{"formula": "tetragonal Al2IrO6", "sg": "P4_2/mnm", "xc": "r²SCAN", "compression modulus [GPa]": 244}
{"formula": "orthorhombic V3W2O12", "sg": "Pbcn", "xc": "HSE06", "theoretical Eg^dir [eV]": 0.17}
{"formula": "BaNd2NiO5", "sg": "Immm", "xc": "r²SCAN", "wavenumber of the lowest optical phonon at the Γ point [cm^-1]": 25}
{"formula": "cubic Ce2Y2O7", "sg": "Fd-3m", "xc": "r²SCAN", "atomic volume [Å³ per atom]": 14.5}
{"formula": "tetragonal SmPdGa3", "sg": "I-4m2", "xc": "r²SCAN+rVV10", "elongation of the equilibrium morphology": 1, "Wulff shape flatness": 1.1, "largest {hkl} Wulff area fraction [%]": 46, "⟨γ⟩_Wulff [J/m²]": 1.39, "formation energy of a 5-nanometer particle [eV atom⁻¹]": -0.556, "ECS sphericity": 0.94}
{"formula": "Sr2Rh", "sg": "P-3m1", "xc": "r²SCAN", "G-modulus [GPa]": 5, "Young's modulus [GPa]": 13}
{"formula": "(100)-oriented monoclinic CsSbI4 surface", "sg": "C2/c", "xc": "r²SCAN+rVV10", "E_surf [J/m²]": 0.16}
{"formula": "(0001)-oriented rhombohedral AlSiSe surface", "sg": "R-3m", "xc": "r²SCAN", "VBM depth below vacuum [eV]": 5.23}
{"formula": "tetragonal Ag2CuPTe4", "sg": "I-4", "xc": "HSEsol", "atomic volume [Å³ per atom]": 27.8}
{"formula": "CuIn8As7S32", "sg": "I-4", "xc": "r²SCAN+rVV10", "magnetization M [μB per atom]": 0.00}
{"formula": "monoclinic Rh4Al13", "sg": "C2/m", "xc": "r²SCAN", "formation energy [eV atom⁻¹]": -0.65}
{"formula": "ThTi2O6", "sg": "C2/m", "xc": "r²SCAN", "formation energy [eV atom⁻¹]": -3.62, "measured": "formation enthalpy = -3097 kJ/mol (298 K, oxide melt drop solution calorimetry)"}